Calculated properties

formula, symmetry, case, method, remark, net magnetic moment μ [μB per atom], expt.
MnZnCl4 (manganese zinc chloride), -, nanosheet, GGA-PBE, -, 0.8, -
Fe-Cu compound FeCu, P4/mmm, "(110) slab, film 8.7 angstroms in thickness", LDA (VWN), -, 1.4, -
Ni-Fe compound NiFe, P-6m2, "(11-20) slab, film 7.4 angstroms in thickness", RPBE, -, 1.7, -
Co-Ag compound CoAg, P-6m2, -, LDA, -, 0.9, -
CaZnCr4S8 (calcium zinc chromium sulfide), F-43m, -, GGA-PBEsol, -, 0.9, -
NiAs-type iron telluride, -, -, r²SCAN, -, 1.0, -
TiCrSb2 (titanium chromium antimonide), P-3m1, -, GGA-PBE, doubtful, 0.5, -
FeSb2, -, "(010) film, about 13 Å thick, with As for the outermost Sb", GGA-PBEsol, -, 0.2, -
ReNa2IBr5, -, nanosheet, GGA-PBEsol, -, 0.3, -
FeNbO4, Cmmm, "(010) surface, 6.7 Å film", GGA-PBEsol, not the ground state, 0.8, -
Cu3Au-type Ni3Mn, -, -, LDA, -, 1.2, "saturation moment per atom 1.1 μB (Cu3Au(L1_2) type, ordered, extrapolated to 0 K, highest reported value)"
L21 Co2MnSi, -, "(110) slab, film 7.9 angstroms in thickness", GGA-PBEsol, -, 1.1, -
monoclinic Cr3Se4, C2/m, -, RPBE, -, 1.4, -
CsVF4, P-62m, -, GGA-PBEsol, -, 0.3, -
NiSnBr6 (nickel tin bromide), R3, "nanosheet, thickness of 2 layers", PW91, -, 0.2, -
FeOCl (iron oxychloride), Pmmn, -, rev-vdW-DF2, not the ground state, 1.3, -
Mn3Sn, -, "(0001) film, about 8 Å thick, with Ni for the outermost Mn", vdW-DF-C09, -, 1.1, -
NiWO4, P2/c, "(001) surface, 9.9 Å film", revPBE, -, 0.3, -
NiAl (nickel monoaluminide), -, "film with its surfaces parallel to the (110) planes, roughly 12 Å in thickness, outermost Al sites occupied by Fe", revPBE, -, 0.6, -
L10 MnGa, P4/mmm, "(110) surface, 3.8 Å film", r²SCAN, -, 1.9, -
Fe-Pt-Ni compound Fe2PtNi, Pmmm, "(110) slab, film 8.6 angstroms in thickness", WC, -, 1.7, -
Fe-Pt-Pd-Ni compound FePtPd2Ni2, C2, "(100) slab, film 4.3 angstroms in thickness", r²SCAN, -, 1.0, -
Co, Fm-3m, -, GGA-PBEsol, -, 1.7, "saturation moment per atom 1.7 μB (fcc, approximate value)"
FeB (iron monoboride), Pnma, "(001) slab, film 4.0 angstroms in thickness", GGA-PBEsol, -, 1.0, -
hcp nickel, -, "(0001) slab, film 16.1 angstroms in thickness", WC, -, 0.6, -
bcc iron, Im-3m, "(110) slab, film 9.8 angstroms in thickness", GGA-PBEsol, -, 2.3, -
CrFeAs2 (chromium iron arsenide), Pmc21, -, GGA-PBEsol, -, 0.5, -
ordered Fe2Sb0.5As0.5, P4mm, -, GGA-PBE, -, 1.2, -
MnSTe, Pca21, "(100) slab, film 5.9 angstroms in thickness", GGA-PBEsol, -, 1.0, -
Ni-Zn compound NiZn, -, "film with its surfaces parallel to the (110) planes, roughly 8 Å in thickness, outermost Zn sites occupied by Pt", GGA-PBE, doubtful, 0.1, -
MoCoS2Se2, Cm, "nanosheet, 1 monolayer", r2SCAN+rVV10, -, 0.2, -
MnCo2Ge (manganese cobalt germanide), Fm-3m, -, GGA-PBE, -, 1.3, saturation moment per atom 1.278 μB (saturation magnetisation)